{"compound": "monoclinic Ba2NdAlO5(001) surface", "space_group": "P21", "method": "r2SCAN+rVV10", "E_surf [J/m²]": 1.17}
{"compound": "monoclinic Sc2ZrTe4", "space_group": "C2/m", "method": "r²SCAN", "formation enthalpy [eV atom⁻¹]": -1.30}
{"compound": "orthorhombic Th3Cd2C", "space_group": "Cmmm", "method": "the bands' velocities (r2SCAN, with PBEsol's spin-orbit correction)", "Drude plasma frequency calculated with r2SCAN [eV]": 3.21}
{"compound": "Hf2SnC MAX phase", "method": "r²SCAN", "ρ_calc [g/cc]": 11.69, "energy above the lowest-energy combination of other phases [meV atom⁻¹]": -24, "atomisation energy per atom [eV atom⁻¹]": 6.73, "DOS at the Fermi level [per eV per atom]": 0.37, "experiment": "density 11.8 g/cm³ (theoretical density from lattice parameters)"}
{"compound": "BaSi6N8", "space_group": "Imm2", "method": "r2SCAN, quasi-harmonic to first order", "r²SCAN orientation-averaged coefficient of linear thermal expansion at 300 K [×10⁻⁶ K⁻¹]": 3.2, "r2SCAN average linear TEC in the range 300–1000 K [×10⁻⁶ K⁻¹]": 4.6, "r2SCAN Grüneisen parameter γ at 300 K": 0.79, "r2SCAN thermal pressure coefficient at 300 K [MPa/K]": 1.58}
{"compound": "tetragonal Al2MoO6", "space_group": "P42/mnm", "system": "temperature: 600", "method": "HSE", "lattice thermal conductivity along the c axis at 600 K (BTE, HSE06) [W/mK]": 4.47}
{"compound": "tetragonal MgFeGaO4", "space_group": "P4122", "method": "HSE06, on the structure from r2SCAN", "high-frequency dielectric constant ε_∞": 3.98}
{"compound": "tenorite (CuO)", "method": "r2SCAN+U", "shear elastic modulus [GPa]": 29, "modulus of elasticity in tension [GPa]": 80, "experiment": "shear modulus 47 GPa (polycrystal, measured elastic data extrapolated to full density), Young's modulus 125 GPa (polycrystal, measured elastic data extrapolated to full density)"}
{"compound": "trigonal LiLuTeS", "space_group": "P3m1", "system": "temperature: 300", "method": "Boltzmann equation in the hybrid HSE06", "HSE06-BTE ⟨κ_l⟩ at 300 K [W/mK]": 8.48, "lattice thermal conductivity along the least conductive direction at 300 K (BTE, HSE06) [W/mK]": 3.52, "κ_L anisotropy (max/min) at 300 K from the HSE06 phonon BTE": 3.11, "HSE06-BTE average phonon linewidth normalized by frequency at 300 K [%]": 1.34}
{"compound": "orthorhombic K2NaInSb2", "space_group": "Cmce", "method": "r2SCAN+rVV10", "lattice thermal conductivity along the a axis at 300 K from the Boltzmann transport equation with r2SCAN [W/mK]": 1.83, "b-axis lattice thermal conductivity at 300 K from the Boltzmann transport equation with r2SCAN [W/mK]": 0.89, "phonon thermal conductivity along the c axis at 300 K from r2SCAN Boltzmann transport calculations [W/mK]": 1.86, "r2SCAN BTE mean free path Λ_50 at 50% thermal conductivity accumulation at 300 K [nm]": 24.7, "Tr(κ_L)/3 of the isotopically pure material at 300 K (BTE, r2SCAN functional) [W/mK]": 1.53, "four-phonon scattering fraction for heat-carrying modes at 300 K from the Boltzmann transport equation with r2SCAN [%]": 7.3}
{"compound": "monoclinic CaZn2F6", "space_group": "C2/m", "method": "HSE", "calculated minimum direct band gap [eV]": 7.40}
{"compound": "hexagonal W5N6", "space_group": "P63/mcm", "system": "temperature: 300, grain: 20", "method": "r²SCAN", "four-phonon scattering fraction for heat-carrying modes at 300 K from the Boltzmann transport equation with r2SCAN [%]": 3.5, "r2SCAN BTE mean free path Λ_50 at 50% thermal conductivity accumulation at 300 K [nm]": 23.2}
{"compound": "monoclinic Cu2CdGeTe3S", "space_group": "Cm", "method": "r2SCAN+rVV10", "bulk modulus B [GPa]": 59}
{"compound": "trigonal Nd2GeBr2", "space_group": "P-3m1", "method": "r2SCAN+rVV10", "remark": "4f moments left out", "net magnetic moment μ [μ_B/atom]": 0.00}
{"compound": "orthorhombic CSe2", "space_group": "Cmce", "method": "the Bethe-Salpeter equation for an X-ray absorption spectrum (on r2SCAN's bands)", "BSE absorption cross-section at the first C K-edge peak [Mb]": 12}
{"compound": "La3Mg4Si4", "space_group": "Immm", "system": "(110) surface", "method": "r²SCAN", "E_surf [J/m²]": 0.86}